Simulation summary

| compound | space group | system | method | theoretical energy gap [eV] | experiment |
|---|---|---|---|---|---|
| hexagonal SiSn | P6₃/mmc | (0001) face, H-terminated 20.7 Å slab | HSE06@PBE | 0.9 | - |
| ZnSe | - | slab cut parallel to the (110) plane, ~10 Å thick | HSE06@PBE | 2.8 | - |
| rhombohedral Cd₂Pb₃SeTe₄ | R3̄m | - | DFT-PBEsol | 0.0 | - |
| CsPbI3 | P4/mbm | - | PBE0 | 2.9 | - |
| Rb₂S | - | slab cut parallel to the (111) plane, thickness ≈ 9 Å, K substituted for the outermost Rb | WC | 2.2 | - |
| tetragonal SnZr₂HfO₈ | P4̄2m | - | HSE06@PBE | 5.6 | - |
| rhombohedral HgZnSSe | R3m | (112̄0) face, 8.1 Å thick film | DFT-PBEsol | 1.2 | - |
| CdI2-type NiTe₂ | - | (112̄0) face, 5.8 Å thick film | DFT-r2SCAN | 0.0 | bulk NiTe2 (P-3m1): band gap 0 eV (a metal, no gap) |
| alpha-quartz GeO2 | P3221 | (0001) surface, 9.6 Å film | HSE06@PBE | 5.3 | bulk GeO2 (hexagonal, quartz type, P3121): band gap 6.6 eV |
| TiRh | P-6m2 | (11-20) surface, 7.1 Å film | DFT-PBEsol | 0.0 | bulk TiRh (phase not stated): band gap 0 eV (a metal, no gap) |
| polar orthorhombic HfO₂ | Pca2₁ | (010) face, 15.0 Å thick film | HSE06@PBE | 5.4 | bulk HfO2 (phase not stated): band gap 5.9 eV |
| beta-Si₃N₄ | P6₃/m | (0001) face, 7.3 Å thick film | DFT-HSE06 | 3.3 | bulk Si3N4 (amorphous): band gap 5.0 eV (298 K) |
| Al | - | slab cut parallel to the (110) plane, thickness ≈ 10 Å, Ni substituted for the outermost Al | DFT-PBE | 0.0 | - |
| trigonal Be₂HgCdS₄ | P3m1 | - | HSE06@PBE | 1.8 | - |
| trigonal Al₃Ga₃As₂PSb₃ | P31m | (101̄0) face, 6.3 Å thick film | HSE06@PBE | 0.9 | - |
| alpha-MoB2 | P6/mmm | (10-11) surface, 6.1 Å film | DFT (LDA) | 0.0 | bulk MoB2 (hexagonal, P6/mmm): band gap 0 eV (metallic, no gap) |
| NaCl-type CaSe | - | - | HSE06@PBE | 3.1 | band gap 3.85 eV (NaCl structure, 2 K, indirect, X-Gamma) |
| cubic CsI | Fm3̄m | (001) face, 11.5 Å thick film | DFT-PBEsol | 3.9 | bulk CsI (Pm-3m): band gap 6.2 eV |
| rock-salt NaBr | - | (110) face, 8.5 Å thick film | DFT-HSE06 | 4.8 | bulk NaBr (Fm-3m): band gap 7.1 eV |
| tetragonal Fe₂BaPAs | I4mm | - | DFT (LDA) | 0.0 | - |
| monoclinic Pt₃PdGe₂Si₂ | Pm | - | DFT-PBEsol | 0.0 | - |
| trigonal ZrS₂ | P3̄m1 | 2D form, 2L | HSE06@PBE | 2.0 | ZrS2 (P-3m1): band gap 1.68 eV (n-type) |
| rutile TiO₂ | - | (100) face, 11.5 Å thick film | HSEsol | 3.5 | bulk TiO2 (rutile, P42/mnm): band gap 3.05 eV |
| trigonal PtS₂ | P3̄m1 | 2D form, 2L | HSE03 | 1.2 | PtS2 (P-3m1): optical gap 1.6 eV (nanostructure, 1 layer) |
| rhombohedral AlGaO₃ | R3̄ | (0001) face, 8.8 Å thick film | DFT (LDA) | 3.7 | AlGaO3 (alloy, R-3c): band gap 6.45 eV (film, XPS energy-loss onset) |
| InI | Cmcm | - | PBE0@PBE | 2.3 | - |
| cubic CdZn₃Te₄ | P4̄3m | - | HSE06@PBE | 2.1 | - |
| TiN | - | (001) face, 12.8 Å thick film | AM05 | 0.0 | bulk TiN (rock-salt (B1), Fm-3m): band gap 0 eV (a metal, no gap) |
| MgCd3Se2Te2 | P3m1 | (11-20) surface, 11.3 Å film | DFT-PBE | 1.4 | - |
| α-WO₃ | P4/ncc | - | DFT-PBEsol | 0.9 | WO3 (P21/c): band gap 2.7 eV (indirect) |
| hexagonal PbFCl | P6₃/mmc | - | DFT-PBE | 3.5 | PbFCl (P4/nmm): band gap 5.2 eV (single crystal, reflection spectroscopy) |
| rock-salt CsCl | Fm3̄m | - | rVV10 | 4.4 | CsCl (Pm-3m): band gap 8.1 eV |